Computed values

At the HSE level, FeSi-type PdAl shows a min. optical phonon freq. at Γ (imag. as negative) of 126.7 cm⁻¹.

At the r²SCAN level, rhombohedral Na₅Al₂ [R3̄m, #166] shows a calculated bandgap of 0.00 eV.

According to HSE, orthorhombic InTeS [Cmcm, #63] (at 3 GPa) (remark: doubtful: the k-points may have missed a band edge, or a crossing of bands) has a DOS within ~0.2 eV of EF of 0.041 states/eV per atom.

According to GGA-PBEsol, rhombohedral Sn₄SSeTe₂ [R3m, #160] (+3.6% biaxial strain in the (11-20) plane, other dimensions held) (remark: doubtful: the cells may differ in a second way, such as a distortion that only some of them made, so their differences needn't come from the stated change) has an E_strain of 18.46 meV atom⁻¹.

At the r²SCAN level, CdGeN2 [I-42d] (-0.8% biaxial strain in the (001) plane) shows a strain along the (001) plane normal of 1.179 %.

According to GGA-PBEsol, ZrMoSn2S8 [C2/m] has a min. optical phonon freq. at Γ (imag. as negative) of -89.69 cm⁻¹.

At the GGA-PBEsol level, rhombohedral In₂Ga₃As₄Sb [R3m, #160] (+1% biaxial strain in the (0001) plane) shows an E_strain of 1.885 meV atom⁻¹ and a direction-averaged in-plane stress σip (positive for tension) of 1.144 GPa.

According to GGA-PBEsol, trigonal PtRh₂ [P3̄m1, #164] has a bulk resistivity × MFP, basal plane of 3.450 10⁻¹⁶ Ω m² and a ρλ along the c-axis of 4.161 10⁻¹⁶ Ω m².

According to GGA-PBEsol, cubic Mg₂ScZn [F4̄3m, #216] has a min. optical phonon freq. at Γ (imag. as negative) of 139.7 cm⁻¹, a λep of 0.259 and a conduction-electron mean free path at room temperature of 9.947 nm.

According to GGA-PBEsol, monoclinic In₂S₃ [C2/m, #12] (remark: without LO-TO splitting) has a highest phonon wavenumber at q = 0 (without LO–TO splitting) of 303 cm⁻¹. As measured, In2S3 (beta, I41/amd) has a highest zone-centre phonon of 368 cm⁻¹ (300 K, Raman).

At the HISS+SOC level, Nb2WVC4 [Cm] shows a DOS within ~0.2 eV of EF of 0.297 states/eV per atom.

According to optB88-vdW, monoclinic NiSn [P2₁/m, #11] (on the lattice of CuSn) has a DOS within ~0.2 eV of EF of 0.631 states/eV per atom and an average band velocity magnitude at EF of 5.405 10⁵ m/s.